Computed values

With PET-MAD-S 1.6+D3(BJ) (machine-learned potential), we obtain for a sheet of BiSbS3 a formation energy of -0.35 eV per atom. With PBEsol, we obtain for TaTiNb<sub>2</sub>Re<sub>4</sub> (P2<sub>1</sub>/m, no. 11) (2 + 2 superlattice) a volume of 15.6 Å³ per atom. With r2SCAN, we obtain for SnPbCSi (Pmm2, no. 25) (3 + 3 superlattice) a density of states within about 0.4 eV of the Fermi level of 0.162 states/eV per atom. Calculations on Ti<sub>2</sub>TaCrC<sub>2</sub> (P6<sub>3</sub>/mmc, no. 194) with WC yield a density of states within about 0.4 eV of the Fermi level of 0.533 states/eV per atom, a spin polarisation near the Fermi level of 2.38 % and a largest spin moment on one atom of 2.350 μB. With PBE, we obtain for ordered ZnS<sub>0.5</sub>Se<sub>0.25</sub>Te<sub>0.25</sub> (Pm, no. 6) a lattice constant a of 6.606 Å, a lattice constant b of 4.031 Å, a lattice constant c of 6.974 Å, a density of 4.759 g/cm³, a mean distance to the nearest neighbour of 2.417 Å and a β of the conventional cell of 90.05 °. Calculations on a sheet of ZrSSe with LDA (remark: doubtful) yield an ionization potential of 5.95 eV. Calculations on NiPdGeSi (Pm, no. 6) (1 + 1 superlattice) with PET-OMat-S (machine-learned potential) yield a shear modulus (Hill average) of 49.39 GPa, a Young's modulus (Hill average) of 132.4 GPa and a highest zone-centre vibration of the computed cell of 344.8 cm⁻¹. With LDA, we obtain for ordered Mg<sub>0.25</sub>Cd<sub>0.25</sub>Zn<sub>0.5</sub>S (P3m1, no. 156) (2 + 2 superlattice) a mean electron effective mass of 0.17 electron masses. With r2SCAN, we obtain for Sr2BiTaO6 (Amm2) a calculated band gap of 3.69 eV. With PBE+D3(BJ), we obtain for a 2D sheet of ordered InSe<sub>0.5</sub>S<sub>0.5</sub> (two layers, parallel, Se over S) (remark: doubtful) an electron affinity of 4.85 eV. With PBEsol, we obtain for TiTaMo (Imma, no. 74) a lattice constant a of 5.075 Å, a lattice constant b of 5.321 Å, a lattice constant c of 7.318 Å, a density of 10.91 g/cm³, a mean distance to the nearest neighbour of 2.713 Å and a mean distance from Ta to its 16 nearest neighbours of 3.077 Å. Calculations on NiPtAg<sub>2</sub>Cu<sub>4</sub> (P4/mmm, no. 123) (2 + 2 superlattice) with SevenNet-0 (machine-learned potential) (remark: doubtful: it relaxed to a cell whose proportions differ from the given one's by over 8%) yield a formation energy of 0.06 eV per atom. Calculations on CsLuSeS (P2/m, no. 10) (1 + 1 superlattice) with r2SCAN yield a formation energy of -2.01 eV per atom. Calculations on CsK3Cd2Hg2Sb4 (Pm) (1 + 1 superlattice) with PET-MAD-S 1.6+D3(BJ) (machine-learned potential) yield a formation energy of -0.48 eV per atom. With optB86b-vdW, we obtain for a 2D sheet of WSTe (two layers, turned 180°, S over a hollow) (remark: doubtful) an ionization potential of 3.37 eV. With PET-OMat-S (machine-learned potential), we obtain for Ag<sub>2</sub>InSn (P2/m, no. 10) (1 + 1 superlattice) a volume of 22.3 Å³ per atom. With LDA (VWN), we obtain for a 2D sheet of InTe (two layers, turned 180°, Te over In) a calculated smallest direct gap of 1.022 eV. Calculations on In<sub>3</sub>Ga<sub>3</sub>P<sub>5</sub>As (Cm, no. 8) (2 + 2 superlattice) with PBEsol yield a density of 4.695 g/cm³, a mean distance to the nearest neighbour of 2.425 Å, a lattice constant a of 6.964 Å, a lattice constant b of 12.06 Å, a lattice constant c of 13.39 Å and a β of the conventional cell of 99.99 °. With PBE, we obtain for wurtzite GaAs (P6<sub>3</sub>mc, no. 186) a bulk modulus of 60 GPa. In experiments on GaAs (F-43m), the bulk modulus is 75.3 GPa (298 K, adiabatic). Calculations on In3GaP4 (R3m) with PBEsol yield a calculated band gap of 0.49 eV. Experiment gives In0.75Ga0.25P (P63mc) a band gap of 1.6 eV (nanostructure, 10 K, photoluminescence assigned to band-to-band emission). With LDA, we obtain for In<sub>4</sub>Al<sub>2</sub>PNSb<sub>4</sub> (P-4m2, no. 115) (2 + 2 superlattice) a volume of 27.0 Å³ per atom. Calculations on ordered SrZr<sub>0.5</sub>Ti<sub>0.5</sub>O<sub>3</sub> (P4/mmm, no. 123) (1 + 1 superlattice) with PBEsol (remark: doubtful) yield a hole mass (harmonic mean over directions) of 1.342 m_e. Calculations on Mn2Cu2Cd2AlIn (P4mm) (1 + 1 superlattice) with r2SCAN (remark: doubtful: it includes the strain energy of another functional's geometry) yield a formation energy of -0.01 eV per atom. Calculations on TaWSi<sub>2</sub>C<sub>4</sub> (I-4, no. 82) (1 + 1 superlattice) with PET-OMAD-S (machine-learned potential) yield a shear modulus (Hill average) of 38.02 GPa, a Young's modulus (Hill average) of 107.7 GPa and a highest zone-centre vibration of the computed cell of 715.8 cm⁻¹. Calculations on a 2D sheet of GeBrI (two layers, turned 180°, I over I) with LDA yield a binding energy of the two layers of 0.149 J/m². With MACE-MPA-0 (machine-learned potential), we obtain for CoNiGeSi (P2<sub>1</sub>/m, no. 11) (1 + 1 superlattice) a formation energy of -0.39 eV per atom. With PET-OMat-S+D3(BJ) (machine-learned potential), we obtain for SrH2 (Fm-3m) a shear modulus (Hill average) of 28.57 GPa, a Young's modulus (Hill average) of 67.81 GPa, an elastic constant C11 of 73.98 GPa, an elastic constant C12 of 17.10 GPa, an elastic constant C44 of 28.66 GPa and a Poisson's ratio (Hill average) of 0.187. With MACE-MPA-0 (machine-learned potential), we obtain for RuPtNi<sub>2</sub>Si<sub>2</sub>Ge<sub>2</sub> (P1, no. 1) (2 + 2 superlattice) a formation energy of -0.46 eV per atom. Calculations on NiPd (P-3m1) (2 + 2 superlattice) with MEAM (force field) yield a bulk modulus of 186 GPa. With PBE+D3, we obtain for a 2D sheet of InSbTe<sub>3</sub> (remark: doubtful) an electron affinity of 4.26 eV. With SevenNet-l3i5+D3(BJ) (machine-learned potential), we obtain for TiSnSe2S2 (P3m1) (2 + 2 superlattice) a volume of 22.2 Å³ per atom. Calculations on Mg<sub>3</sub>Sb<sub>2</sub>As<sub>4</sub> (P-43m, no. 215) with PBEsol yield a calculated band gap of 0.00 eV.